Calculated properties

Q: What does DFT (r2SCAN) give for ZrFe3 in P63/mmc?
A: The volume is 14 Å³ per atom.

Task: estimate the r2SCAN+rVV10 result for InPd$_2$Ca$_2$ in #15.
Answer: volume 23 Å³ per atom

Q: What does r2SCAN+rVV10 give for Ga$_2$Mn in #123?
A: The volume is 16 Å³ per atom.

Task: estimate the DFT (r2SCAN) result for Ni$_{23}$B$_6$ in #225.
Answer: volume 10 Å³ per atom
Experiment gives it a volume of 10.74 Å³/atom (diffraction).

Task: estimate the DFT (r2SCAN) result for GaFe$_3$Si$_2$ in #164.
Answer: volume 11 Å³ per atom

Task: estimate the hybrid DFT (HSE06) result for monoclinic TaLaO$_4$ in #14.
Answer: volume 14 Å³ per atom
As measured, it has a volume of 13.63 Å³/atom (diffraction).

Q: What does DFT (r2SCAN) give for FeAl6 in Cmcm?
A: The volume is 15 Å³ per atom.

Q: What does DFT-PBEsol give for Sc5Pt2Sb in I4/mcm?
A: The volume is 21 Å³ per atom.

Task: estimate the DFT-PBEsol result for LiCa2Cu2 in Cmmm.
Answer: volume 23 Å³ per atom

Task: estimate the r2SCAN+rVV10 result for Bi$_2$GaBa in #66.
Answer: volume 32 Å³ per atom

Q: What does DFT (r2SCAN) give for Bi$_2$Ca$_4$O in #139?
A: The volume is 26 Å³ per atom.

Task: estimate the DFT (r2SCAN) result for GeVO2 in R-3m.
Answer: volume 12 Å³ per atom

Task: estimate the r2SCAN+rVV10 result for Sr2Ca2As2O in I4/mmm.
Answer: volume 24 Å³ per atom

Task: estimate the r2SCAN+rVV10 result for Gd$_2$Cs$_2$Sb$_2$Se$_9$ in #12.
Answer: volume 30 Å³ per atom

Q: What does hybrid DFT (HSE06) give for AlSiTe3 in P-31m?
A: The volume is 32 Å³ per atom.

Q: What does HSEsol give for Be$_8$Si$_8$BiSb$_{15}$ in #5?
A: The volume is 24 Å³ per atom.